First-principles data

| formula | space group | case | theory | remark | result | observed |
|---|---|---|---|---|---|---|
| In2GaAlN4 | Cm | - | SevenNet-l3i5 (machine-learned potential) | - | volume per atom 13.5 Å^3/atom | - |
| ZnGePSb | I2₁2₁2₁ | with the lattice vectors of ZnSnPSb | DFT-HSE06 | - | theoretical band gap 0.26 eV | - |
| Sn₂SbVO₆ | Pmm2 | with the lattice vectors of Pb₂SbVO₆ | revPBE | - | magnetic moment 0.12 μ_B/atom | - |
| HfPtSSe3 | - | sheet, +2% biaxial strain in its plane | DFT-PBEsol | - | mean NN distance 2.507 angstrom; separation of the outermost nuclei along the surface normal 3.207 angstrom; minimum first-shell distance around S 2.486 angstrom; distance from S to its farthest first-shell neighbor 2.487 angstrom | - |
| Rb2PtS2 | Immm | -2.4% uniaxial strain along [100] | DFT-r2SCAN | - | theoretical direct band gap 2.142 eV | - |
| Ga₃PAs₂ | Imm2 | with the lattice vectors of In₃PAs₂ | DFT (LDA) | - | bulk modulus B 22 GPa | - |
| aluminium arsenide | P6₃mc | with the lattice vectors of AlP | DFT-PBEsol | - | mean NN distance 2.367 angstrom; ⟨d⟩ from the As site to its 4 NNs 2.369 angstrom | - |
| Nb₃MoN₄ | Pm3̄m | - | DFT-PBE | - | polycrystalline longitudinal sound velocity 7.399 km s⁻¹; isotropic aggregate VS 3.610 km s⁻¹; ΘD (elastic) 549.0 K | - |
| PbZnSe2 | - | sheet, +4.5% biaxial strain in its plane | DFT-PBE | - | mean NN distance 2.673 angstrom; separation of the outermost nuclei along the surface normal 4.828 angstrom; minimum first-shell distance around Se 2.491 angstrom; distance from Se to its farthest first-shell neighbor 2.855 angstrom | - |
| In₅GaBi₆ | P4̄m2 | biaxially strained by -1.5% in the (100) plane | DFT-PBEsol | doubtful | electronic density of states near the Fermi level (within about 0.4 eV) 0.285 states/eV per atom; energy difference ΔE with respect to the unstrained lattice 2.682 meV/atom | - |
| Sr₂HfTiO₆ | Amm2 | biaxially strained by -3% in the (100) plane | DFT-r2SCAN | - | energy difference ΔE with respect to the unstrained lattice 24.09 meV/atom; ⟨σ∥⟩ (tension positive) -10.71 GPa | - |
| BaNiSTe | Pmm2 | - | DFT (LDA) | doubtful: the average over energy may be far from the value at the Fermi level itself, and can even change the other way | electronic density of states near the Fermi level (within about 0.2 eV) 0.600 states/eV per atom | - |
| MgSn₂O₃ | - | sheet | DFT (LDA) | - | CBM effective mass 0.86 m_0 | - |
| MoRu | P-6m2 | -2.4% biaxial strain in the (0001) plane | DFT-PBEsol | without LO-TO splitting | highest optical phonon frequency at Γ 166 cm⁻¹ | - |
| double perovskite K₂AgSbCl₆ | - | - | DFT-PBEsol | without LO-TO splitting | highest optical phonon frequency at Γ 283 cm⁻¹ | - |
| PbSi₃ | P4̄m2 | - | DFT-PBE | - | electronic density of states near the Fermi level (within about 0.2 eV) 0.041 states/eV per atom | - |
| Al3BAs4 | R3m | - | DFT-PBE | - | volume per atom 21.5 Å^3/atom | - |
| La₂YLuO₆ | Pm | - | DFT-PBE | - | volume per atom 15.0 Å^3/atom | - |
| face-centered cubic potassium metal | - | - | PET-OMat-S (machine-learned potential) | - | volume per atom 73.6 Å^3/atom | K (Im-3m): volume 71.77 Å³/atom (66 K, diffraction) |
| bismuth monotelluride | Fm3̄m | biaxially strained by +0.5% in the (110) plane | PET-OMAD-S (machine-learned potential) | without LO-TO splitting | highest optical phonon frequency at Γ 110 cm⁻¹ | BiTe (P-3m1): highest zone-centre phonon 128 cm⁻¹ (film, Raman at room temperature) |
| Co₂AgCu₂ | C2/m | under uniaxial strain of +1% in the [001] direction | EAM (force field) | - | energy difference ΔE with respect to the unstrained lattice 0.163 meV/atom; axial stress under uniaxial loading (tensile positive) 0.397 GPa | - |
| Sc₃GaN₄ | R3̄m | - | DFT-PBEsol | - | CBM effective mass 0.33 m_0 | - |
| W₂MoS₄Se₂ | - | sheet, biaxial strain ε∥ = -1.5% | DFT-PBEsol | - | mean NN distance 2.413 angstrom; separation of the outermost nuclei along the surface normal 3.334 angstrom; minimum first-shell distance around W 2.382 angstrom; distance from W to its farthest first-shell neighbor 2.511 angstrom | - |
| BiSbSe₃ | Cm | - | r2SCAN+D3(BJ) | - | theoretical band gap 0.43 eV | - |
| NiAs-type MoN | P63/mmc | +2% uniaxial strain along [11-20] | vdW-DF-cx | - | electronic density of states near the Fermi level (within about 0.2 eV) 0.472 states/eV per atom; Fermi-surface average of vF 6.844 10⁵ m/s | - |
| Ca₂Cu | Pnma | under uniaxial strain of +2.4% in the [100] direction | DFT-PBEsol | - | distance from Ca to its farthest first-shell neighbor 3.407 angstrom | - |
| InPO4 | I41/amd | - | DFT-PBEsol | - | stiffness matrix element C13 126.5 GPa; stiffness matrix element C33 396.8 GPa; stiffness matrix element C44 69.60 GPa; VRH Poisson's ratio 0.318; polycrystalline longitudinal sound velocity 6.662 km s⁻¹; isotropic aggregate VS 3.439 km s⁻¹ | - |
| Ge₅Si | P3m1 | - | PBE0 | - | theoretical direct band gap 1.730 eV | - |
| PbVN₂ | R3̄m | under 8 GPa | RPBE | - | Fermi-surface average of vF 4.273 10⁵ m/s | - |
| Na2MgCd | P63/mmc | +3% uniaxial strain along [1-100] | DFT (LDA) | - | theoretical band gap 0.00 eV | - |
| TaNbC₂ | Cm | under uniaxial strain of -4.5% in the [100] direction | DFT-PBE | - | cell parameter a 10.04 angstrom; cell parameter along the b axis 3.220 angstrom; c-axis length 8.928 angstrom; density 11.23 g/cm3; mean NN distance 2.217 angstrom; minimum first-shell distance around C 2.210 angstrom | - |
| AgPtCu₆ | P6̄m2 | - | LAK | - | electronic density of states near the Fermi level (within about 0.2 eV) 0.275 states/eV per atom | - |